Computed values

Within r²SCAN, AsLaZn (space group P63/mmc, No. 194) is found to have a volume of 23 Å3/atom. SiTi (space group P4/mmm, No. 123) was studied in GAM, where its volume equals 13 Å3/atom. Within rigid-ion Morse (force field), Al2O3 (space group P63/mmc, No. 194) (pressurized to 4 GPa) is found to have a volume of 9 Å3/atom. In experiments on Al2O3 (R-3c) at ambient pressure, the volume is 8.47 Å³/atom (diffraction). Within TM, CuScAl4O8 (space group R3m) is found to have a volume of 10 Å3/atom. Within MACE-MPA-0 (machine-learned potential), Cd2PbS3 (space group Imm2, No. 44) (uniaxial strain ∥ [001]: +3%) is found to have a volume of 29 Å3/atom. Within PET-OMAD-S (machine-learned potential), CN3V2W2 (space group Pmm2, No. 25) is found to have a volume of 9 Å3/atom. Cl5CuFr2 (space group P4/mmm, No. 123) was studied in AM05, where its volume equals 35 Å3/atom. Within HSE06+D3(BJ), AgAsEu4 (space group Cmmm, No. 65) is found to have a volume of 31 Å3/atom.